Simulation summary

As measured, RhLaGe3 (I4mm) has a = 4.419, c = 10.049 Å (body-centred tetragonal, non-centrosymmetric, 300 K, powder XRD).
Task: estimate the r2SCAN result for RhLaGe3 (space group #107).
Answer: lattice constant a 4.438 Å, lattice constant c 10.08 Å, density 7.691 g/cm³, mean distance to the nearest neighbour 2.590 Å, shortest distance from Ge to its first shell of neighbours 2.410 Å and longest distance from Ge to its first shell of neighbours 2.735 Å

Q: What does PBEsol give for Zr4Hf4C3N5 (space group #8)?
A: The lattice constant a is 10.73 Å, the lattice constant b is 3.231 Å, the lattice constant c is 11.20 Å, the density is 10.30 g/cm³, the mean distance to the nearest neighbour is 2.267 Å and the β of the conventional cell is 100.1 °.

Measurements on Li8SnO6 (R-3) find a = 5.464, c = 15.267 Å (diffraction).
Task: estimate the PBEsol result for Li8SnO6 (space group R-3).
Answer: lattice constant a 5.457 Å, lattice constant c 15.28 Å, density 3.418 g/cm³, mean distance to the nearest neighbour 1.923 Å, shortest distance from O to its first shell of neighbours 1.875 Å and longest distance from O to its first shell of neighbours 2.119 Å

Task: estimate the PBE result for FeCo3 (space group #221).
Answer: lattice constant a 3.542 Å, density 8.694 g/cm³ and mean distance to the nearest neighbour 2.505 Å

Q: What does PBEsol give for TiSnO3 (space group #38) (under an applied pressure of 10 GPa)?
A: The lattice constant a is 3.798 Å, the lattice constant b is 5.488 Å, the lattice constant c is 5.545 Å, the density is 6.165 g/cm³, the mean distance to the nearest neighbour is 1.922 Å and the longest distance from Sn to its first shell of neighbours is 2.466 Å.

Measurements on unstrained InTlS2 (P63/mmc) find a = 3.83, c = 14.88 Å (diffraction).
Q: What does PBEsol give for InTlS2-III (space group #194) ((11-20) in-plane biaxial strain of +1%)?
A: The lattice constant a is 3.847 Å, the lattice constant c is 14.79 Å, the density is 6.780 g/cm³, the mean distance to the nearest neighbour is 2.764 Å, the shortest distance from In to its first shell of neighbours is 2.634 Å and the longest distance from In to its first shell of neighbours is 2.658 Å.

Task: estimate the PBE result for Pb3ZrTi2O9 (space group Cmm2).
Answer: lattice constant a 5.568 Å, lattice constant b 16.71 Å, lattice constant c 4.615 Å, density 7.369 g/cm³, mean distance to the nearest neighbour 2.017 Å and shortest distance from Pb to its first shell of neighbours 2.486 Å

Q: What does PBE give for SnAgTeSe (space group #160)?
A: The lattice constant a is 4.194 Å, the lattice constant c is 20.28 Å, the density is 6.983 g/cm³ and the mean distance to the nearest neighbour is 2.905 Å.

Q: What does PBE give for LaSrRbTeO6 (space group #216) ((111) in-plane biaxial strain of +1.6%) (remark: doubtful: the cells may differ in a second way, such as a distortion that only some of them made, so their differences needn't come from the stated change)?
A: The lattice constant a is 8.667 Å, the density is 5.468 g/cm³, the mean distance to the nearest neighbour is 2.185 Å, the shortest distance from O to its first shell of neighbours is 1.955 Å, the longest distance from O to its first shell of neighbours is 1.974 Å and the strain normal to the (111) plane is -1.685 %.

Measurements on RuSr2O4 (I4/mmm) find a = 3.87, c = 12.74 Å (K2NiF4 type) and a density of 5.911 g/cm³ (K2NiF4 type).
Task: estimate the PBE result for K2NiF4-type RuSr2O4.
Answer: lattice constant a 3.883 Å, lattice constant c 12.91 Å, density 5.806 g/cm³, mean distance to the nearest neighbour 2.132 Å, shortest distance from Ru to its first shell of neighbours 1.942 Å and longest distance from Ru to its first shell of neighbours 2.096 Å

Task: estimate the PBE+D3(BJ) result for MoNbS4 (space group #187) (uniaxial [1-100] strain of +1%).
Answer: lattice constant a 3.244 Å, lattice constant c 11.95 Å, density 4.865 g/cm³, mean distance to the nearest neighbour 2.432 Å, shortest distance from S to its first shell of neighbours 2.414 Å and longest distance from S to its first shell of neighbours 2.455 Å

Q: What does r2SCAN give for Zn3HgS4 (space group #156)?
A: The lattice constant a is 3.879 Å, the lattice constant c is 12.92 Å, the density is 5.178 g/cm³ and the mean distance to the nearest neighbour is 2.355 Å.

When MgSiN2 (Pna21) is measured, a = 5.282, b = 6.459, c = 4.986 Å (293 K, powder XRD, on the paper's own axes). When unstrained MgSiN2 (Pna21) is measured, the density is 3.12 g/cm³ (X-ray density, X-ray powder diffraction).
Q: What does PBE give for orthorhombic MgSiN2 (space group Pna21) (-1% uniaxial strain along [100])?
A: The lattice constant a is 5.256 Å, the lattice constant b is 6.524 Å, the lattice constant c is 5.030 Å, the density is 3.096 g/cm³, the mean distance to the nearest neighbour is 1.833 Å and the shortest distance from N to its first shell of neighbours is 1.745 Å.

Q: What does rev-vdW-DF2 give for MoWSe4 (space group #187) (under an applied pressure of 4.5 GPa)?
A: The lattice constant a is 3.255 Å, the lattice constant c is 12.46 Å, the density is 8.646 g/cm³, the mean distance to the nearest neighbour is 2.524 Å and the mean distance from the Se site to its 3 nearest neighbours is 2.524 Å.

Q: What does PBE give for a sheet of VReS4 (+3% uniaxial strain along a shortest lattice vector)?
A: The lattice constant a is 3.221 Å, the lattice constant b is 5.394 Å, the mean distance to the nearest neighbour is 2.356 Å, the height between the outermost atoms is 3.039 Å, the shortest distance from S to its first shell of neighbours is 2.346 Å and the longest distance from S to its first shell of neighbours is 2.397 Å.

Task: estimate the PBEsol result for Na3SbS3 (space group #161) (under an applied pressure of 6 GPa).
Answer: lattice constant a 11.22 Å, lattice constant c 7.360 Å, density 3.565 g/cm³, mean distance to the nearest neighbour 2.580 Å, shortest distance from Sb to its first shell of neighbours 2.467 Å and longest distance from Sb to its first shell of neighbours 2.467 Å

Q: What does PBE give for Cr3SiO8 (space group #47)?
A: The lattice constant a is 2.850 Å, the lattice constant b is 6.232 Å, the lattice constant c is 6.265 Å, the density is 4.657 g/cm³, the mean distance to the nearest neighbour is 1.864 Å and the shortest distance from O to its first shell of neighbours is 1.833 Å.

Task: estimate the PBE+D3(BJ) result for Mn5SbO12 (space group #12) ((001) in-plane biaxial strain of +3.6%).
Answer: lattice constant a 5.281 Å, lattice constant b 9.148 Å, lattice constant c 8.947 Å, density 4.611 g/cm³, mean distance to the nearest neighbour 1.972 Å and shortest distance from O to its first shell of neighbours 1.961 Å

Task: estimate the PBEsol result for Li2NF (space group #187) (under an applied pressure of 5 GPa).
Answer: lattice constant a 2.951 Å, lattice constant c 8.700 Å, density 2.372 g/cm³ and mean distance to the nearest neighbour 1.824 Å

Measurements on Bi (R-3m) find a = 4.546, c = 11.862 Å (hexagonal axes, 298 K, asymmetric X-ray film method) and a density of 9.8 g/cm³ (native bismuth).
Q: What does PBE give for rhombohedral Bi?
A: The lattice constant a is 4.585 Å, the lattice constant c is 12.14 Å, the density is 9.416 g/cm³ and the mean distance to the nearest neighbour is 3.107 Å.

Q: What does PBE give for a sheet of SnPtS4?
A: The lattice constant a is 3.638 Å, the lattice constant b is 6.286 Å, the mean distance to the nearest neighbour is 2.437 Å and the height between the outermost atoms is 2.810 Å.

Q: What does rVV10 give for Ga4TeSeS2 (space group P3m1)?
A: The lattice constant a is 3.841 Å, the lattice constant c is 15.91 Å, the density is 4.489 g/cm³ and the mean distance to the nearest neighbour is 2.479 Å.

Q: What does PBE+U give for ReFe2O6 (space group #136)?
A: The lattice constant a is 4.647 Å and the lattice constant c is 9.143 Å.

Task: estimate the PBE+U result for Mn2SrAs2O8 (space group #148).
Answer: lattice constant a 5.198 Å and lattice constant c 22.27 Å